Calculated properties

Ti3Ru2Fe (P4/mmm), at 12 GPa
functional: PBEsol
mean atomic volume: 13 Å³ per atom

TiRh4Zn2Ge (P4/mmm), -2% biaxial strain in the (001) plane
functional: PBEsol+DMFT
calculated E<sub>g</sub>: 0.0 eV

Ta2W3N5 (Amm2), at 10 GPa
functional: PBEsol
D(E) averaged from about 0.2 eV below to about 0.2 eV above E<sub>F</sub>: 0.365 states/eV per atom

CaBaPBr (R-3m)
functional: SevenNet-0 (machine-learned potential)
B<sub>0</sub>: 26 GPa

C18H12F4 (P-1), +1% uniaxial strain along [010]
functional: HSE06+D3
mean atomic volume: 10 Å³ per atom
expt.: unstrained C18H12F4 (P-1): volume = 10.41 Å³/atom (183 K, diffraction)

Nb2Ti3Cu4 (P-3m1)
functional: SevenNet-l3i5 (machine-learned potential)
lowest zone-center optical phonon frequency (negative if imaginary): 58.83 1/cm

Be<sub>4</sub>KAs<sub>3</sub> (P4/mmm)
functional: AM05
m<sub>h</sub>* (harmonic average over directions): 0.250 m_0

Zn<sub>5</sub>Er (P6/mmm)
functional: PBEsol+SOC
D(E) averaged from about 0.2 eV below to about 0.2 eV above E<sub>F</sub>: 1.478 states/eV per atom
largest local magnetic moment (spin contribution): 2.294 Bohr magnetons
maximum absolute local orbital moment: 3.230 Bohr magnetons

calcium ferrite-type CaAl<sub>2</sub>O<sub>4</sub> (Pnma), +3% biaxial strain in the (001) plane, other dimensions held
functional: PET-OMat-S (machine-learned potential)
E<sub>strained</sub> − E<sub>unstrained</sub>: 21.68 meV/atom
direction-averaged in-plane stress σ<sub>ip</sub> (positive for tension): 11.04 GPa

FrCsNaSb (P-3m1)
functional: PET-MAD-S 1.6+D3(BJ) (machine-learned potential)
Voigt–Reuss–Hill shear modulus: 8.22 GPa
Young's modulus (Voigt–Reuss–Hill average): 20.35 GPa
C<sub>11</sub>: 23.94 GPa
C<sub>12</sub>: 7.31 GPa
C<sub>13</sub>: 8.77 GPa
C<sub>33</sub>: 19.05 GPa

ordered BCl<sub>1.5</sub>I<sub>1.5</sub> (P-6), at 1 GPa
functional: PET-OMAD-S+D3(BJ) (machine-learned potential)
mean atomic volume: 28 Å³ per atom

Ba6Ni5O15 (R32), +2% biaxial strain in the (10-10) plane
functional: PBEsol
magnetic moment per atom: 0.1 μ_B/atom

Al<sub>2</sub>Co (Fm-3m)
functional: vdW-DF3-opt1
remark: without LO-TO splitting
ω<sub>max</sub>(Γ): 327 1/cm

4H-silicon carbide, +1.5% shear strain between [1-100] and [11-20]
functional: EDIP (force field)
E<sub>strained</sub> − E<sub>unstrained</sub>: 1.120 meV/atom
τ: 2.295 GPa

ordered NiGe<sub>0.5</sub>Si<sub>0.5</sub> (P2<sub>1</sub>/m), +2% biaxial strain in the (001) plane
functional: r2SCAN
calculated E<sub>g</sub>: 0.0 eV

Sn<sub>2</sub>FeBa<sub>3</sub>O<sub>9</sub> (P-3m1), at 5 GPa
functional: HSE06
calculated E<sub>g</sub>: 0.0 eV